First-principles data

formula, space group, system, functional, volume in PBEsol [Å³ per atom], formation energy in PBEsol [eV per atom], measured
AgCa, Cmcm, compare: elements, PBEsol, 25.81, -0.310, "volume = 27.05 Å³/atom (diffraction), formation enthalpy = -56 kJ/mol (by solution calorimetry)"